- PbCuF6 [P-1]: r2SCAN+U+rVV10 atomic volume 13.1 Å^3/atom
- MgTaO4 [P-1]: r2SCAN+rVV10 atomic volume 11.8 Å^3/atom
- Mg2Pt3Si [R-3m]: r²SCAN atomic volume 16.0 Å^3/atom
- Sr3GaN3 [P6_3/m]: r²SCAN atomic volume 19.2 Å^3/atom [measured: volume = 19.25 Å³/atom (235 K, diffraction)]
- Ag2ZnGeSeS3 [Cm]: r2SCAN+rVV10 atomic volume 21.8 Å^3/atom
- TmCu2Ge2 [I4/mmm]: r²SCAN atomic volume 16.3 Å^3/atom [measured: volume = 16.46 Å³/atom (diffraction)]
- Bi3Nb12ReO36 [P1]: r²SCAN atomic volume 12.9 Å^3/atom
- NaSrYWO6 [P2_1]: r²SCAN atomic volume 13.4 Å^3/atom
- RbAg3Te2 [C2/m]: HSE06+D3 atomic volume 26.6 Å^3/atom [measured: volume = 28.47 Å³/atom (diffraction)]
- Sr3W2N6 [I4/mmm]: r2SCAN+rVV10 atomic volume 14.7 Å^3/atom
- chalcopyrite CdSiAs2: r2SCAN+rVV10 atomic volume 23.7 Å^3/atom
- FeRh4Si2 [Pnma]: r²SCAN atomic volume 13.1 Å^3/atom
- CuAlTe2 [I-42d]: r²SCAN atomic volume 27.4 Å^3/atom
- VSe2I2 [C2/m]: r²SCAN atomic volume 31.5 Å^3/atom
- YNiAl2 [Cmcm]: GGA-PBEsol atomic volume 17.4 Å^3/atom
- ZrGe2O6 [P4_2/mnm]: r²SCAN atomic volume 10.5 Å^3/atom
- epsilon-FeSi, spin-restricted: r²SCAN atomic volume 10.7 Å^3/atom
- Zr3MnFe8 [R3m]: r²SCAN atomic volume 14.3 Å^3/atom
- Pt11ZrS24 [R-3]: r2SCAN+rVV10 atomic volume 19.4 Å^3/atom
- Sr7Mg16CrP16 [C2/m]: r2SCANh atomic volume 22.7 Å^3/atom
- Bi3Ta12SbO36 [Cm]: r2SCANh atomic volume 13.2 Å^3/atom
- SrBi2O6 [P-31m]: r²SCAN atomic volume 16.0 Å^3/atom [measured: volume = 15.77 Å³/atom (diffraction)]
- Ca7InV8O16 [C2]: HSE atomic volume 11.8 Å^3/atom
- Hf2GaC [P6_3/mmc]: GGA-PBEsol atomic volume 15.9 Å^3/atom
- Mg2PdGa3 [Cm]: r²SCAN atomic volume 17.6 Å^3/atom
- LiCuTe [F-43m]: r2SCAN+rVV10 atomic volume 18.6 Å^3/atom
- Ca3Al2As4 [C2/c]: GGA-PBEsol atomic volume 23.6 Å^3/atom
- USc2Ni9 [R-3m]: r²SCAN atomic volume 13.2 Å^3/atom
- Ni48B15S [Cm], spin-restricted: r²SCAN atomic volume 9.3 Å^3/atom
- Nb4ZnC3 [P6_3/mmc]: r²SCAN atomic volume 12.9 Å^3/atom
- NbMoO4 [Cmmm]: r2SCAN+U atomic volume 12.0 Å^3/atom
- Y3In [P63/mmc]: r2SCAN+rVV10 atomic volume 28.8 Å^3/atom